Simulation summary

Task: estimate the hybrid DFT (HSE06) result for the (0001) surface of hexagonal potassium phosphide (K$_3$P) [P6$_3$/mmc] (film thickness 5.1 Å).
Answer: ionization energy 2.3 eV

Task: estimate the DFT (LDA) result for the (11$\bar{2}$0) surface of trigonal diniobium carbide (Nb$_2$C) [P$\bar{3}$m1] (film thickness 4.7 Å).
Answer: density of states within about 0.2 eV of the Fermi level 0.862 states/eV per atom

Task: estimate the DFT-PBE result for Zn-site In (InZn) (next to 3 S and 1 Se) in trigonal CdZn$_2$S$_2$Se [P3m1] (1 out of 8).
Answer: computed widest gap near the Fermi level 1.082 eV and computed gap between filled and empty levels 0.000 eV

Q: What does DFT-PBE give for a neutral Ti vacancy (next to 6 N) in Ti3CN2 [P-3m1] (24-atom cell, from the pure elements)?
A: The formation energy is 4.0 eV.

Q: What does DFT-PBE give for orthorhombic W$_2$MoSi$_6$(001) [Immm] (film thickness 9.7 Å)?
A: The mean distance to the nearest neighbour is 2.572 Å, the distance between the film's outermost nuclei is 7.976 Å and the shortest distance between two atoms is 2.532 Å.

Task: estimate the HSE06@PBE result for MgZn2O3 [Cm].
Answer: computed widest gap near the Fermi level 3.276 eV and computed gap between filled and empty levels 3.276 eV
In the lab, MgZn2O3 (alloy, P63mc) shows a band gap of 3.99 eV (film, optical transmission).

Q: What does DFT-PBEsol give for monoclinic MoGeSi(110) [C2/m] (film thickness 6.0 Å)?
A: The work function is 4.9 eV.

Q: What does DFT-PBEsol give for Sb substituting for Se (site 1 of 2) in Cd3Se2Te [P21] (1 in 8)?
A: The lattice constant a is 4.383 Å, the lattice constant b is 7.256 Å, the lattice constant c is 11.73 Å, the mean distance from the doped site to its 4 nearest neighbours is 2.732 Å and the change in volume per atom is 1.410 %.